First-principles data

formula & space group & system & theory & remark & result & lab value \\
\hline
silver gallium telluride (AgGaTe$_2$) & F-43m, No. 216 & - & PBEsol & - & heat of formation -0.13 eV atom⁻¹ & AgGaTe2 (I-42d): formation enthalpy -140.2 kJ/mol, or -0.3633 eV/atom \\
ordered Cd$_{0.5}$Hg$_{0.5}$S$_{0.75}$Se$_{0.25}$ & Pm, No. 6 & -1.5% biaxial strain in the (010) plane & PET-MAD-S 1.6 (machine-learned potential) & - & average volume per atom 26.2 Å³ per atom & - \\
FeAlGe & I4mm, No. 107 & - & SevenNet-0 (machine-learned potential) & - & wavenumber of the lowest-lying optical phonon at the Brillouin zone centre (negative if imaginary) 137.9 cm⁻¹ & - \\
BaAg2SnSe2Te2 & Fmm2 & - & HSE12s & - & calculated smallest valence-to-conduction band gap at the same k-point 1.127 eV & - \\
Cs$_2$PbF$_2$I$_4$ & I4/mmm, No. 139 & - & Hartree-Fock & - & calculated bandgap 6.48 eV & - \\
Ti$_3$IrNi$_3$Si$_5$ & R3m, No. 160 & -1% biaxial strain in the (0001) plane & r2SCAN & - & mean density of states in a window of roughly ±0.4 eV centred on E$_F$ 0.418 states/eV per atom; total energy per atom referenced to zero strain 2.761 meV per atom; mean in-plane stress σ$_∥$ (positive = tensile) -2.750 GPa & - \\
ordered BeSnP$_{1.5}$Sb$_{0.5}$ & C2, No. 5 & - & r2SCAN & - & heat of formation -0.19 eV atom⁻¹ & - \\
Pt$_4$Se & P-42$_1$c, No. 114 & - & r2SCAN & doubtful: the average over energy may be far from the value at the Fermi level itself, and can even change the other way & mean density of states in a window of roughly ±0.2 eV centred on E$_F$ 0.502 states/eV per atom & - \\
Nb15Ga & Pm-3m & - & r2SCAN & - & average volume per atom 17.8 Å³ per atom & - \\
TaGe & F-43m, No. 216 & - & LDA & - & mean density of states in a window of roughly ±0.2 eV centred on E$_F$ 0.829 states/eV per atom; average v$_F$ 3.847 10⁵ m/s & - \\
ordered NbS$_{1.5}$Te$_{0.5}$ & - & atomically thin sheet, -0.8% uniaxial strain along a shortest lattice vector & PBEsol & doubtful & vacuum work function 5.74 eV & - \\
selenium(IV) oxide (SeO$_2$) & P2$_1$2$_1$2$_1$, No. 19 & at 3 GPa & rev-vdW-DF2 & doubtful & harmonic average of the effective mass of holes over crystal directions 2.869 m_e & - \\
manganese aluminum boride MAB phase & - & +1.2% biaxial strain in the (001) plane & PET-OMat-S (machine-learned potential) & - & average volume per atom 9.2 Å³ per atom & unstrained Mn2AlB2 (Cmmm): volume 9.35 Å³/atom (diffraction) \\
greenockite (cadmium(II) sulfide) & - & +2% biaxial strain in the (10-10) plane & rSCAN & - & m$_e$* 0.14 m_e & unstrained CdS (P63mc): electron mass 0.2 m_e (at Γ) \\
Ta$_2$Cr$_3$ & I4/mmm, No. 139 & - & PBEsol & - & average volume per atom 13.7 Å³ per atom & - \\
BeRuSi & I4mm & - & HSE06 & - & m$_e$* 0.63 m_e & - \\
Nb$_7$Rh$_6$ & R-3m, No. 166 & - & SevenNet-0 (machine-learned potential) & - & heat of formation -0.35 eV atom⁻¹ & - \\
C$_6$H$_8$N$_2$O$_2$ & P2$_1$/c, No. 14 & at 2 GPa & DD-RSH-CAM & - & calculated bandgap 4.44 eV & - \\
NiAgCu2 & P2/m & - & LDA & - & mean density of states in a window of roughly ±0.2 eV centred on E$_F$ 0.506 states/eV per atom; average v$_F$ 5.151 10⁵ m/s; G$_H$ 57.93 GPa; Young's modulus (Voigt–Reuss–Hill average) 157.6 GPa; ν$_H$ 0.360; polycrystalline P-wave velocity 5.104 km/s & - \\
LiPt$_2$ & Fd-3m, No. 227 & - & PBEsol & doubtful & mean density of states in a window of roughly ±0.2 eV centred on E$_F$ 0.384 states/eV per atom & - \\
Ag$_2$HgGeSe$_2$Te$_2$ & P1, No. 1 & - & r2SCAN & doubtful: it includes the strain energy of another functional's geometry & heat of formation -0.11 eV atom⁻¹ & - \\
AgSc$_2$CSn & P4/mmm, No. 123 & - & PBEsol & - & c$_{33}$ 185.0 GPa; c$_{44}$ 50.83 GPa; ν$_H$ 0.260; polycrystalline P-wave velocity 5.476 km/s; transverse elastic wave velocity in the polycrystal 3.119 km/s; θ$_D$ from elastic constants 397.9 K & - \\
tin(IV) selenide (SnSe$_2$) & I4/mcm, No. 140 & - & rVV10 & - & heat of formation -0.25 eV atom⁻¹ & SnSe2 (P-3m1): formation enthalpy -0.432 eV/atom (298 K) \\
NbMo$_2$Se$_2$Te$_4$ & P3m1, No. 156 & - & r2SCAN+rVV10 & - & mean density of states in a window of roughly ±0.2 eV centred on E$_F$ 0.494 states/eV per atom & - \\